Calculated properties

compound	symmetry	case	functional	result	lab value
Na₂PtC₂	No. 164	-	DFT (r2SCAN)	volume 18.0 Å³/atom	-
wurtzite BP	P63mc	(11-20) surface, 6.3 Å film	HSEsol	calculated smallest direct gap 2.247 eV	BP (F-43m): smallest direct gap 4.25 eV (film, photo- and electroreflectance)
TiSiO₄	No. 65	(010) slab, 6.2 Å film	DFT (LDA)	surface energy 1.07 J/m2	-
Hf₂ZrSe₆	No. 162	nanosheet, 3 layers	HSE06@PBE	calculated band gap 1.09 eV	-